Task: estimate the MACE-MPA-0 (machine-learned potential) result for Sc4CuAuZnAl (R-3m) (2 + 2 superlattice).
Answer: second-order elastic constant C44 36.05 GPa, Hill-averaged Poisson ratio 0.275, speed of sound (longitudinal, polycrystalline) 4.695 km/s, speed of sound (shear waves, polycrystal) 2.614 km/s and θD from the mean sound velocity 325.5 K

Q: What does PBEsol+U give for CrWMn2O8 (Amm2) (1/1 superlattice)?
A: The maximum local spin moment is 4.521 μ_B.

Q: What does SevenNet-l3i5 (machine-learned potential) give for ScTiAu2 (P2/m) (2/2 superlattice)?
A: The formation energy per atom is -0.61 eV/atom.

Q: What does PET-OMAD-S (machine-learned potential) give for CdHgAs2P2 (C2) (1 + 1 superlattice)?
A: The θD from the mean sound velocity is 207.7 K.

Task: estimate the DFT-LDA result for Hf4RuRh3 (Amm2) (remark: doubtful: it includes the strain energy of another functional's geometry).
Answer: formation energy per atom -0.85 eV/atom

Q: What does HSE give for Cu2C2N2SeS (Pm) (1 + 1 superlattice)?
A: The electron effective mass m* is 0.49 m_0.

Q: What does r2SCAN+rVV10 give for La2Ni2SnSiN2 (P2_1/m) (2/2 superlattice)?
A: The D(E) averaged from about 0.4 eV below to about 0.4 eV above EF is 0.404 states/eV per atom.

Q: What does GGA-PBEsol give for UAsS (P4/nmm)?
A: The formation energy per atom is -1.13 eV/atom.

Task: estimate the HSE result for tetragonal BaO2 (I4/mmm) (remark: doubtful: two programs disagree under PBEsol).
Answer: formation energy per atom -1.97 eV/atom
In the lab, it shows a formation enthalpy of -634.2 kJ/mol, or -2.191 eV/atom (298 K, Kubaschewski thermochemical tables).

Task: estimate the GGA-PBEsol result for Rb2MnBr2Cl2 (Cmm2) (2/2 superlattice) (remark: not the ground state).
Answer: incompressibility 20 GPa

Q: What does rVV10 give for Mn4Al2InGa (P4/mmm) (1/1 superlattice)?
A: The orbital magnetic moment μL of the most magnetic species is 0.024 μ_B, the Hill-averaged Poisson ratio is 0.263, the speed of sound (longitudinal, polycrystalline) is 5.744 km/s, the speed of sound (shear waves, polycrystal) is 3.257 km/s and the θD from the mean sound velocity is 444.6 K.

Q: What does v2-sregTM give for Ta2Mo3W3 (Pmmm) (1/1 superlattice)?
A: The D(E) averaged from about 0.4 eV below to about 0.4 eV above EF is 0.448 states/eV per atom.